First-principles data

PBE run on EuSe2 (I4/mcm) finished: magnetic moment = 2.32 μ_B/atom; vs measured: saturation moment per atom 2.333 μB (tetragonal, single crystal, in a saturating field, 2 K, isothermal magnetisation)
revPBE run on C15 ZrV2 (Fd-3m) finished: magnetic moment = 0.00 μ_B/atom
GLLB-SC run on rock-salt lithium bromide, r2SCAN-optimized structure finished: theoretical lowest direct bandgap = 8.37 eV; vs measured: band gap 7.9 eV
revTPSS run on silicon hexaboride (Pm-3m, cubic) finished: heat of formation = 0.45 eV/atom; vs measured: SiB6 (phase not stated): formation enthalpy -117 kJ/mol, or -0.173 eV/atom
LDA run on dithallium telluride (C2/c, monoclinic) finished: average volume per atom = 30.4 Å^3/atom; vs measured: volume 32.68 Å³/atom (293 K, diffraction)
PBE+D3 run on pseudowollastonite-type strontium metasilicate finished: heat of formation = -3.08 eV/atom; vs measured: formation enthalpy -1633.9 kJ/mol (298 K)
r2SCAN with independent particles and G0W0's gap run on chalcopyrite ZGP (I-42d, tetragonal), r2SCAN-optimized structure (remark: at long wavelengths) finished: refractive index = 3.14, linear birefringence = 0.0212; vs measured: refractive index 3.09 (chalcopyrite), size of the birefringence 0.039 (single crystal, positive uniaxial)
r2SCAN+D4 run on α-ThSi2-type lanthanum disilicide (I41/amd, tetragonal) finished: average volume per atom = 21.6 Å^3/atom
vdW-DF2 run on orthorhombic LuFeO3 (Pnma) finished: heat of formation = -2.68 eV/atom
r2SCAN+rVV10 run on gadolinium arsenide (Fm-3m, cubic) finished: spin magnetic moment μS on the gadolinium atom = 7.03 Bohr magnetons
PBE0 run on hexagonal perovskite Ba5Ta4O15 (remark: of the electrons alone, at long wavelengths) finished: refractive index = 2.04, linear birefringence = 0.102
HSE06 run on farringtonite Mg3(PO4)2 (P21/c) finished: average volume per atom = 12.3 Å^3/atom; vs measured: volume 12.24 Å³/atom (296 K, diffraction)
vdW-DF-cx run on vacancy-ordered double perovskite cesium hexabromotellurate finished: heat of formation = -1.15 eV/atom
r2SCANh run on manganese niobate (Pbcn, orthorhombic) finished: heat of formation = -2.80 eV/atom
HSEsol run on cubic lithium iodide finished: isotropic shear modulus = 14.7 GPa, polycrystalline elastic modulus E = 36.0 GPa, Poisson's ratio of a randomly oriented polycrystal = 0.227, elastic stiffness c11 = 39.8 GPa, elastic stiffness c12 = 13.0 GPa, elastic stiffness c13 = 13.0 GPa; vs measured: shear modulus 10.89 GPa (rock salt, single crystal, 295 K, Hill average of single-crystal constants, ultrasonic pulse), Young's modulus 27.45 GPa (NaCl structure, polycrystal, 298 K, Voigt-Reuss-Hill average of single-crystal constants, from single-crystal elastic constants), Poisson's ratio 0.261 (rock salt, single crystal, 295 K, Hill average of single-crystal constants, ultrasonic pulse), C11 28.5 GPa (NaCl type, 298 K, adiabatic), C12 14 GPa (NaCl type, 298 K, adiabatic)
revPBE run on rock-salt rubidium fluoride finished: TO(Γ) frequency = 110 cm^-1; vs measured: zone-centre TO phonon 154 cm⁻¹ (table mostly at 300 K)
r2SCAN0 run on zinc-blende ZnS finished: static k value = 8.0; vs measured: static permittivity 8.3 (sphalerite, at 10^12 Hz)
r2SCAN+rVV10 run on half-Heusler LaPdBi finished: elastic stiffness c33 = 142 GPa, elastic stiffness c44 = 30.9 GPa, elastic stiffness c66 = 30.9 GPa
rev-vdW-DF2 run on W5Si3-type pentavanadium trisilicide finished: average volume per atom = 12.9 Å^3/atom; vs measured: volume 13.21 Å³/atom (diffraction)
revPBE+D3 run on LiInS2 (Pna21) finished: theoretical VBM–CBM gap = 2.44 eV; vs measured: band gap 3.56 eV (298 K)
vdW-DF2 run on orthorhombic perovskite scandium aluminate finished: elastic stiffness c33 = 368 GPa, elastic stiffness c44 = 108 GPa, elastic stiffness c66 = 141 GPa
r2SCAN0 run on orthorhombic zinc monoantimonide (Pbca, orthorhombic) finished: a = 6.182 Å, unit-cell parameter b = 7.736 Å, c lattice constant = 8.132 Å; vs measured: a = 6.205, b = 7.746, c = 8.103 Å (orthorhombic ZnSb, 300 K, powder XRD, on the paper's own axes)
LAK run on V (Im-3m) finished: spin magnetic moment μS on the vanadium atom = 1.23 Bohr magnetons
r2SCAN+D4 run on Mn5Si3O12 (Ia-3d, cubic) finished: magnetic moment = 1.15 μ_B/atom